Simulation summary

Crystal	Space group	Case	Functional	Remark	Result	experimental value
Sr2RuNbO6	C2/m, No. 12	-	RPBE	-	density of states within about 0.2 eV of the Fermi level 0.328 states/eV per atom; spin polarisation near the Fermi level -81.96 %; largest spin moment on one atom 0.720 μB	-
Pt4AgZnIn2	P4/mmm, No. 123	-	LDA	-	energy of formation -0.4 eV per atom	-
Ba-I	-	-	revPBE	-	volume 67 Å³ per atom	volume = 62.50 Å³/atom (5 K, diffraction)
zinc-blende CdS	F-43m, No. 216	at 2 gigapascals	r2SCAN	-	volume 25 Å³ per atom	CdS (F-43m) at ambient pressure: volume = 24.81 Å³/atom (diffraction)
ordered GeS0.5Se0.5	Pmn21, No. 31	-	GW (G0W0 from PBE)	-	computed smallest direct gap 1.426 eV	GeS0.5Se0.5 (alloy, Pnma): smallest direct gap = 1.38 eV (polarised absorption and photoreflectance)
MoVN2	P4/mmm	-	PBE	-	mean Fermi velocity 4.336 10⁵ m/s	-
MgCd2Zn2HgO6	Cm, No. 8	-	SevenNet-l3i5 (machine-learned potential)	-	energy of formation -1.3 eV per atom	-
ordered Ga0.5Al0.5Bi	P3m1, No. 156	-	PET-OMat-S (machine-learned potential)	without LO-TO splitting	top optical phonon 263 cm⁻¹	-
W3MoS3Se5	Cm, No. 8	(100) plane strained biaxially by +1.6%	PBE+D3(BJ)	-	lattice constant a 25.60 Å; lattice constant b 3.282 Å; lattice constant c 5.684 Å; density 8.118 g/cm³; mean distance to the nearest neighbour 2.470 Å; shortest distance from S to its first shell of neighbours 2.417 Å	-
Fe4Co3Ni	Cmmm	+4.5% shear strain between [100] and [010]	PBEsol	-	mean distance to the nearest neighbour 2.387 Å; shortest distance from Fe to its first shell of neighbours 2.383 Å; longest distance from Fe to its first shell of neighbours 2.848 Å	-
La2Mn3Ir3Ge4	P2/m	+1.5% biaxial strain in the (001) plane, other dimensions held	PBEsol	-	mean distance to the nearest neighbour 2.622 Å; shortest distance from Ge to its first shell of neighbours 2.490 Å; longest distance from Ge to its first shell of neighbours 2.550 Å	-
Co4Ni3Cu	Pmmm, No. 47	uniaxially strained by -3% along [010]	EAM (force field)	-	volume 11 Å³ per atom	-
SrZn2Ge2	I4/mmm, No. 139	at 0.5 gigapascals	PBE	-	lattice constant a 4.421 Å; lattice constant c 10.67 Å; density 5.792 g/cm³; mean distance to the nearest neighbour 2.745 Å	SrZn2Ge2 (I4/mmm) at ambient pressure: a = 4.391, c = 10.632 Å (powder XRD)
beta-MgCl2	P-3m1, No. 164	-	HSE06@PBE	-	computed smallest direct gap 6.921 eV	MgCl2 (R-3m): band gap = 9.2 eV
Pb2RuSnO6	P4/mmm, No. 123	-	MACE-MPA-0 (machine-learned potential)	-	energy of formation -1.3 eV per atom	-
Zr4Si3Ge	P2/m	-	PET-MAD-S 1.6 (machine-learned potential)	-	energy of formation -0.6 eV per atom	-